First-principles data

Formula; Symmetry; Case; Theory; Cell volume per atom [Å3/atom]; measured
C8H12O4; P-1; -; r2SCAN+D3(BJ)-ATM; 8; volume = 8.54 Å³/atom (298 K, diffraction)
CsRbK2Cl4; P2/m; -; PET-MAD-S 1.6 (machine-learned potential); 35; -
Hf2Zr2SSe7; P3m1; (0001) biaxial strain, ε = +3%; r2SCAN+rVV10; 26; -
GdLa2O4Cl; P4/mmm; -; SevenNet-l3i5 (machine-learned potential); 19; -
BaYAlO4; Imma; -; GGA-PBEsol; 14; -
W2CoIr; Pmma; (010) biaxial strain, ε = -2.25%; GGA-PBEsol; 13; -
CsY2TlTe4; P-6m2; -; GGA-PBEsol; 35; -
ZrTiGe2Se2; P4mm; -; revTPSS; 18; -
Ag2CO3; P21/m; -; PET-MAD-S 1.6 (machine-learned potential); 13; volume = 12.57 Å³/atom (diffraction)
SrO; P6_3/mmc; -; PET-MAD-S 1.6 (machine-learned potential); 17; SrO (Fm-3m): volume = 17.19 Å³/atom (298 K, diffraction)
Zr4Pt4SnGeSi2; Pm; +1.2% uniaxial strain parallel to [001]; GGA-PBEsol; 20; -
Mg2Cd3ZnS6; P2/m; -3% uniaxial strain along [001]; GGA-PBEsol; 18; -
CuInS2; Fdd2; atomic ordering with I-4 symmetry; r²SCAN; 21; CuInS2 (I-42d): volume = 21.04 Å³/atom (diffraction)
RbAgHgTe2; I-4m2; -; PET-OMAD-S (machine-learned potential); 31; -
La4SnPTe2; P2/m; -; HSE; 33; -
LuAuSi; P-6m2; +2.25% uniaxial strain along [0001]; MS0; 19; unstrained LuAuSi (P-6m2): volume = 18.79 Å³/atom (diffraction)